DFT results

Formula	Symmetry	Case	Functional	Remark	Result	experiment
copper telluride (Cu15Te8)	No. 156	-	r²SCAN	-	magnetic moment 0.00 μB per atom	-
Ba8Ti3Nb4O24	P3m1	(11-20) surface	r²SCAN	a learned potential puts a cut that couldn't be used 0.31 J/m² lower	electron affinity χ from a semilocal functional 3.67 eV; ionisation energy I at the semilocal level 6.17 eV	-
MnSb2O6	P321	-	HSE06	-	magnetic moment 0.00 μB per atom	saturation moment per atom = 0.5444 μB (trigonal chiral layered, powder, in a saturating field, 2.4 K, pulsed-field magnetisation)
Na2TiTeO6	R3	neutral O vacancy	r²SCAN	-	vacancy-induced change in total magnetic moment 0.00 μ_B	-
tin oxide (SnO)	No. 31	-	r²SCAN+rVV10	-	magnetic moment 0.00 μB per atom	-
lutetium hafnium oxide (Lu2Hf2O7)	No. 12	neutral oxygen vacancy	r²SCAN	-	vacancy-induced change in total magnetic moment 0.00 μ_B	-
samarium molybdenum sulfide (SmMo6S8)	No. 148	(11-20) slab	r²SCAN	-	CH4 adsorption energy ΔE_ads in the molecular state from r2SCAN -0.24 eV	-
SmPtCd intermetallic	No. 189	-	r²SCAN	4f levels left out	calculated energy band gap 0.00 eV	-
Ca3ReO6	P21/c	-	r²SCAN	-	theoretical density 5.23 g/cm^3; ΔE vs. competing phases 6 meV per atom; atomisation energy per atom 5.84 eV/atom	-
LiSr2O2Cl	No. 166	-	r²SCAN	-	calculated energy band gap 3.53 eV	-
KGe3As3	No. 62	(001) slab	r²SCAN	-	surface energy 0.27 J m⁻²	-
Eu3HgO	Pm-3m	-	r²SCAN	-	formation energy from the elements -1.45 eV/atom	-
lead zirconium oxide (PbZrO4)	No. 88	neutral zirconium vacancy	r²SCAN	-	vacancy-induced change in total magnetic moment 0.00 μ_B	-
Cu4CdGe2S7	No. 9	-	HSE06	-	calculated direct band gap 1.56 eV; calculated band-gap energy (incl. SOC) 1.56 eV	-
Ti5Re11	Pm-3m	-	r²SCAN	-	formation energy from the elements -0.39 eV/atom	-
CaTiTeO6	P312	-	r²SCAN	-	hole polaron level depth (ε_pol − E_VBM) 1.94 eV; hole self-trapping energy 0.71 eV	-
InNb3O9	P21	-	G0W0 with spin-orbit coupling	-	calculated energy band gap 4.40 eV	-
GdPt2Zn3 intermetallic	No. 191	-	r²SCAN	the magnetic order is undecided	magnetic moment 1.26 μB per atom	-
magnesium zinc oxide (Mg4ZnO5)	No. 12	-	a hybrid's calculation of manganese's light (HSE06 ΔSCF on r²SCAN+U's structure, scaled to measurement)	-	Eem(Mn²⁺) 1.65 eV	-
Cu2HgSiTe3S	Cm	-	derived from HSE06, and from the study of doping limits (r²SCAN+rVV10, against HSE06's band edges)	-	Fermi energy range ΔEF between the two doping limits 0.66 eV	-
La2Ni2O5	C2/c	-	r²SCAN+U	-	magnetic moment 0.00 μB per atom	-
Rb3GaSb2	Ibam	interstitial H	the study of a defect (r²SCAN+rVV10, against HSE06's band edges)	-	E_f(defect) at EF = (EV + EC)/2 for the most favorable chemical potentials 1.25 eV	-
vanadium molybdenum oxide (V2MoO8)	No. 35	-	r²SCAN+rVV10	-	volume per atom 12.9 Å3/atom	volume = 13.18 Å³/atom (diffraction)
barium neptunium oxide (BaNpO4)	No. 57	-	HSE06	-	calculated energy band gap 3.78 eV	-